orthorhombic ZnCu$_{2}$SiS$_{2}$Se$_{2}$ (#42) (at a pressure of 4 GPa) was studied in HSE06 (remark: without LO-TO splitting), where its ω$_{max}$(Γ) equals 500 cm^-1.
orthorhombic ZnLiCl$_{3}$ (#36) was studied in LDA (remark: without LO-TO splitting), where its ω$_{max}$(Γ) equals 368 cm^-1.
Within PBEsol, cubic AlCo$_{2}$Sc (#225) (remark: without LO-TO splitting) is found to have an ω$_{max}$(Γ) of 332 cm^-1.
monoclinic KCsO$_{2}$Cl (#8) (same cell size and shape as CsRbO$_{2}$Cl) was studied in r²SCAN (remark: without LO-TO splitting), where its ω$_{max}$(Γ) equals 1193 cm^-1.
tetragonal InTlSeI$_{6}$ (#82) was studied in PET-MAD-S 1.6 (machine-learned potential) (remark: without LO-TO splitting), where its ω$_{max}$(Γ) equals 181 cm^-1.
monoclinic TaGdO$_{4}$ (#13) (shear strain of +4.5% between the [010] and [100] directions) was studied in r²SCAN (remark: without LO-TO splitting), where its ω$_{max}$(Γ) equals 810 cm^-1.
hexagonal ZnCdRb$_{2}$Sb$_{2}$ (#187) was studied in BEEF-vdW (remark: without LO-TO splitting), where its ω$_{max}$(Γ) equals 161 cm^-1.
Ta4Nb3 (P6/mmm) (-3.6% biaxial strain in the (0001) plane, other dimensions held) was studied in MACE-MPA-0 (machine-learned potential) (remark: without LO-TO splitting), where its ω$_{max}$(Γ) equals 401 cm^-1.
Sc2GaN3 (I4/mmm) (-1% biaxial strain in the (001) plane) was studied in r²SCAN (remark: without LO-TO splitting), where its ω$_{max}$(Γ) equals 659 cm^-1.
Within GFN1-xTB (tight binding), orthorhombic AlGa$_{3}$NAs$_{3}$ (#25) (remark: without LO-TO splitting) is found to have an ω$_{max}$(Γ) of 380 cm^-1.
Within PBEsol, hexagonal Pt$_{6}$ZrSi$_{4}$ (#187) (same cell size and shape as ZrNi$_{6}$Si$_{4}$) (remark: without LO-TO splitting) is found to have an ω$_{max}$(Γ) of 649 cm^-1.
orthorhombic Bi$_{2}$CdEu$_{2}$ (#36) was studied in PET-OMat-S (machine-learned potential) (remark: without LO-TO splitting), where its ω$_{max}$(Γ) equals 121 cm^-1.
orthorhombic In$_{3}$GaAs$_{2}$Bi$_{2}$ (#25) was studied in PET-OMAD-S (machine-learned potential) (remark: without LO-TO splitting), where its ω$_{max}$(Γ) equals 205 cm^-1.
Within r²SCAN, CGe2Si5 (I-42m) (+0.75% shear strain between [110] and [001]) (remark: without LO-TO splitting) is found to have an ω$_{max}$(Γ) of 669 cm^-1.
Within r2SCAN+D3(BJ), As4Se4Br3Cl (Cm) (remark: without LO-TO splitting) is found to have an ω$_{max}$(Γ) of 277 cm^-1.
rhombohedral ThOHCl (#166) was studied in vdW-DF2 (remark: without LO-TO splitting), where its ω$_{max}$(Γ) equals 1232 cm^-1.
vacancy-ordered double perovskite ZrCs$_{2}$Br$_{6}$ (same cell size and shape as Rb$_{2}$ZrBr$_{6}$) was studied in PBEsol (remark: without LO-TO splitting), where its ω$_{max}$(Γ) equals 228 cm^-1.
Nb2W5 (R-3m) (-0.5% biaxial strain in the (0001) plane) was studied in r²SCAN (remark: without LO-TO splitting), where its ω$_{max}$(Γ) equals 245 cm^-1.
Within HSE12, orthorhombic Cu$_{3}$Ti (#59) (remark: without LO-TO splitting) is found to have an ω$_{max}$(Γ) of 267 cm^-1.
triclinic Hg$_{2}$Zn$_{2}$SeS$_{3}$ (#1) was studied in HSE06 (remark: without LO-TO splitting), where its ω$_{max}$(Γ) equals 334 cm^-1.
Within HSE06, tetragonal In$_{2}$CuZr (#123) (remark: without LO-TO splitting) is found to have an ω$_{max}$(Γ) of 218 cm^-1.
tetragonal ScLiK$_{2}$I$_{2}$Br$_{4}$ (#87) (+0.75% biaxial strain parallel to (110)) was studied in r²SCAN (remark: without LO-TO splitting), where its ω$_{max}$(Γ) equals 260 cm^-1.
Within r²SCAN, orthorhombic NiIrMnTa (#47) (remark: without LO-TO splitting) is found to have an ω$_{max}$(Γ) of 270 cm^-1.
orthorhombic Cd$_{3}$Sr$_{2}$O$_{5}$ (#71) was studied in PBEsol (remark: without LO-TO splitting), where its ω$_{max}$(Γ) equals 577 cm^-1.
Within PET-MAD-S 1.6+D3(BJ) (machine-learned potential), monoclinic AgNCO (#11) (uniaxial strain ∥ [100]: -4.5%) (remark: without LO-TO splitting) is found to have an ω$_{max}$(Γ) of 2223 cm^-1. As measured, unstrained AgNCO (P21/m) has a highest zone-centre phonon of 2152 cm⁻¹ (powder, FT-IR absorption).
orthorhombic TiSiO$_{4}$ (#65) (shear strain of +4.5% between the [010] and [001] directions) was studied in PBEsol (remark: without LO-TO splitting), where its ω$_{max}$(Γ) equals 850 cm^-1.
Al3BP4 (P-4m2) was studied in PET-OMAD-S (machine-learned potential) (remark: without LO-TO splitting), where its ω$_{max}$(Γ) equals 626 cm^-1.
Within r²SCAN, ZrCuSn (P63mc) (+1% biaxial strain in the (0001) plane) (remark: without LO-TO splitting) is found to have an ω$_{max}$(Γ) of 202 cm^-1.
Within HSE06, Rh2CuAl (I4/mmm) (on the lattice of Pt2CuAl) (remark: without LO-TO splitting) is found to have an ω$_{max}$(Γ) of 254 cm^-1.
Within PET-OMat-S (machine-learned potential), cubic SnCuZr$_{6}$ (#200) (remark: without LO-TO splitting) is found to have an ω$_{max}$(Γ) of 238 cm^-1.
orthorhombic Sn$_{2}$GeSi$_{5}$ (#35) was studied in PET-OMAD-S (machine-learned potential) (remark: without LO-TO splitting), where its ω$_{max}$(Γ) equals 451 cm^-1.
Be2CdZnSe4 (P3m1) was studied in r²SCAN (remark: without LO-TO splitting), where its ω$_{max}$(Γ) equals 542 cm^-1.